DFT results

Ru2Ga (space group P63/mmc); MACE-MPA-0 (machine-learned potential); volume 14.1 Å³ per atom
anatase-type SnO2 (space group I41/amd); GW (G0W0 from PBE); theoretical band gap Eg 3.12 eV [experimental value: SnO2 (phase not stated): band gap = 3.5 eV (before swift heavy ion irradiation)]
Pt2Re2SeTe7 (space group P3m1); rVV10; near-Fermi-level density of states (DOS, window half-width ≈ 0.4 eV) 0.648 states/eV per atom
BiSb3SeTe5 (space group Cm), -1.2% biaxial strain in the (100) plane; MACE-MPA-0+D3(BJ) (machine-learned potential); volume 31.0 Å³ per atom
NbSeTe (space group P-6m2), +2.25% shear strain between [11-20] and [0001]; rev-vdW-DF2; near-Fermi-level density of states (DOS, window half-width ≈ 0.2 eV) 1.094 states/eV per atom; strain energy Es 0.285 meV atom⁻¹; shear stress component 0.174 GPa
FeRu (space group Pm-3m); PET-OMat-S (machine-learned potential); bulk modulus K 183 GPa
TaHfCN (space group R3m); GGA-PBE; near-Fermi-level density of states (DOS, window half-width ≈ 0.2 eV) 0.291 states/eV per atom; average vF 7.869 10⁵ m/s
GeZr3O8 (space group C222), on the lattice of HfZr3O8; MACE-MPA-0+D3(BJ) (machine-learned potential); softest optical mode frequency at q = 0 (negative if unstable) 101.8 cm-1
PtCo2NiSi8 (space group C2/m); MACE-MPA-0 (machine-learned potential); arithmetic mean of the Voigt and Reuss shear moduli 47.28 GPa; E_VRH 129.4 GPa; ν (Hill average) 0.368; aggregate compressional wave velocity VP 6.175 km s⁻¹; transverse acoustic velocity vT in polycrystalline form 2.818 km s⁻¹; elastic Debye temperature θD 393.7 K
CdZnW2O8 (space group P2); LDA (remark: doubtful); hole effective mass mh* harmonically averaged over directions 1.028 mₑ
Pb2GaNbO6 (space group P4/mmm); GGA-PBEsol; volume 12.5 Å³ per atom
NaBH8O7 (space group P-1), +1% biaxial strain in the (001) plane; PBE+D3(BJ); me* 2.51 mₑ
CdCoF4 (space group Cmmm), on the lattice of MgCoF4; PBEsol+U; largest atomic spin magnetic moment 2.755 μ_B
MoReP2Cl2 (space group Cm), -3% biaxial strain in the (100) plane; PBE+D3(BJ); distance from molybdenum to the furthest atom in its first coordination sphere 2.483 Å; strain component in the direction normal to (100) 2.111 %
ordered W0.75Mo0.25O3 (space group I4mm); RPBE; formation energy from the elements -2.00 eV/atom
Re2Se3Te (space group P3m1); optB88-vdW; magnetization M 0.03 μB per atom
ordered WSe1.5Te0.5, isolated sheet, -1% biaxial strain in its plane; LDA+SOC (remark: doubtful); IP 5.19 eV
ordered Ga0.5Al1.5O3 (space group Cm), -1% biaxial strain in the (100) plane; GGA-PBE; volume 9.9 Å³ per atom
LiI (space group P63mc); GGA-PBE; softest optical mode frequency at q = 0 (negative if unstable) 32.07 cm-1; average high-frequency dielectric constant 3.155; direction-averaged n(0) 1.776; birefringence Δn (ne − no) 0.011 [experimental value: LiI (Fm-3m): electronic permittivity = 3.8; LiI (NaCl type, Fm-3m): refractive index = 1.955 (at 589 nm, 291 K)]
FePtNi2 (space group P3m1); RPBE; volume 13.0 Å³ per atom
rock-salt ZrN (space group Fm-3m); r²SCAN; volume 12.1 Å³ per atom [experimental value: volume = 11.99 Å³/atom (diffraction)]
CaTi2O5 (space group Pmmn), at 5 GPa; PBE+rVV10L; hole effective mass mh* harmonically averaged over directions 2.284 mₑ
alpha-Ga4GeO8; GGA-PBE; volume 11.4 Å³ per atom [experimental value: volume = 10.84 Å³/atom (diffraction)]
ordered SnS1.25Se0.75, isolated sheet, -1% uniaxial strain in its plane, at right angles to a shortest lattice vector; LDA (remark: doubtful); IP 6.20 eV